r²SCAN predicts that BaAl2ZrO6 [P21/c] (+2.4% biaxial strain in the (001) plane) has a unit-cell parameter a of 5.650 Å, a cell parameter along the b axis of 5.324 Å, a length of lattice vector c of 10.38 Å, a ρ of 4.496 g/cm^3, an average nearest-neighbor distance of 1.877 Å and a minimum first-shell distance around Zr of 2.013 Å.
GGA-PBEsol gives orthorhombic FeCuSi [Cmcm, No. 63] a unit-cell parameter a of 3.934 Å, a cell parameter along the b axis of 6.814 Å, a length of lattice vector c of 4.976 Å, a ρ of 7.345 g/cm^3 and an average nearest-neighbor distance of 2.342 Å.
r²SCAN predicts that In3GaTe3Se [Cm] (+1.5% uniaxial strain along [010]) has a unit-cell parameter a of 14.18 Å, a cell parameter along the b axis of 4.370 Å, a length of lattice vector c of 7.384 Å, a ρ of 6.468 g/cm^3, an average nearest-neighbor distance of 2.947 Å and a minimum first-shell distance around Se of 2.905 Å.
GGA-PBEsol predicts that orthorhombic Ta2Mn3Al [Cmmm, No. 65] has a unit-cell parameter a of 4.191 Å, a cell parameter along the b axis of 12.63 Å, a length of lattice vector c of 3.031 Å, a ρ of 11.46 g/cm^3, an average nearest-neighbor distance of 2.563 Å and a minimum first-shell distance around Al of 2.586 Å.
r²SCAN+rVV10 predicts that monoclinic ZrPt2Se6 [C2/m, No. 12] has a unit-cell parameter a of 13.92 Å, a cell parameter along the b axis of 3.744 Å, a length of lattice vector c of 8.239 Å, a ρ of 7.666 g/cm^3, an average nearest-neighbor distance of 2.541 Å and a β angle of the conventional unit cell of 105.5 deg.
r²SCAN gives orthorhombic La2TaN3O [Immm, No. 71] a unit-cell parameter a of 3.986 Å, a cell parameter along the b axis of 4.062 Å, a length of lattice vector c of 12.84 Å, a ρ of 8.254 g/cm^3 and an average nearest-neighbor distance of 2.147 Å.
GGA-PBEsol gives triclinic Cu2HgAl2S5 [P1, No. 1] (Cm-ordered, unlike-pair fraction 37%) a unit-cell parameter a of 3.809 Å, a cell parameter along the b axis of 5.375 Å, a length of lattice vector c of 10.18 Å, a ρ of 4.545 g/cm^3 and an average nearest-neighbor distance of 2.241 Å.
HSE predicts that trigonal Cd3Zn5S4Se4 [P3m1, No. 156] has a unit-cell parameter a of 4.038 Å, a length of lattice vector c of 26.71 Å, a ρ of 4.879 g/cm^3, an average nearest-neighbor distance of 2.446 Å, a minimum first-shell distance around Zn of 2.339 Å and a longest Zn bond length in the first coordination shell of 2.473 Å.
GGA-PBEsol gives tetragonal LaSnO2Br [I4mm, No. 107] a unit-cell parameter a of 4.018 Å, a length of lattice vector c of 12.24 Å, a ρ of 6.212 g/cm^3 and an average nearest-neighbor distance of 2.486 Å.
r²SCAN predicts that orthorhombic ordered HgSe0.6Te0.4 [Imm2, No. 44] (under an applied pressure of 4 GPa) has a unit-cell parameter a of 4.389 Å, a cell parameter along the b axis of 21.88 Å, a length of lattice vector c of 6.152 Å, a ρ of 8.406 g/cm^3, an average nearest-neighbor distance of 2.628 Å and a minimum first-shell distance around Hg of 2.582 Å.
HSE predicts that orthorhombic ordered Mg0.5Hg0.5Te [Pmn21, No. 31] (+1.5% strain applied along the [010] axis) has a unit-cell parameter a of 4.619 Å, a cell parameter along the b axis of 9.317 Å, a length of lattice vector c of 6.449 Å, a ρ of 5.745 g/cm^3, an average nearest-neighbor distance of 2.812 Å and a minimum first-shell distance around Hg of 2.840 Å.
HSE gives cubic In4SnSe4 [Pa-3, No. 205] a unit-cell parameter a of 12.94 Å, a ρ of 5.484 g/cm^3 and an average nearest-neighbor distance of 2.653 Å. When it is measured, a = 12.69 Å.